r2SCAN run on α-PbO2-type GeO2 [#60] finished: optical dielectric constant = 4.11, ionic permittivity = 8.90, refractive index = 2.03, birefringence magnitude = 0.045, sub-bandgap reflectance = 0.115, electronic polarizability αe = 3.32 Å³ per formula unit; vs expt.: GeO2 (P42/mnm): electronic permittivity = 4.4 (along c); GeO2 (hexagonal, P3121): size of the birefringence = 0.04; GeO2 (phase not stated): refractive index = 1.708 (at 589 nm, 4-coordinate polymorph)
r2SCAN+U and HSE06 run on Fe1 Se4 V2 [#8] finished: piezoelectric stress coefficient e33 maximized over crystal orientation = 0.62 C/m2, maximum longitudinal piezoelectric strain coefficient = 7.2 pC/N, maximum shear piezoelectric coefficient d = 12.6 pC/N, magnitude of the hydrostatic piezoelectric coefficient dh = 4.5 pC/N, effective g33 along the optimum direction = 41.0 mV m/N, max. thickness-mode k² = 2.0 %
r2SCAN run on LaGeSbO6 [P312] finished: maximum squared thickness-shear coupling factor = 0.7 %, maximum clamped-film piezoelectric constant e31,f = 0.39 C/m2, maximum thin-film energy harvesting figure of merit = 1.1 GPa
r2SCAN run on cubic SrF2 finished: 1D u_rms(Sr) at 298 K = 0.082 Å, 1D u_rms(F) at 298 K = 0.100 Å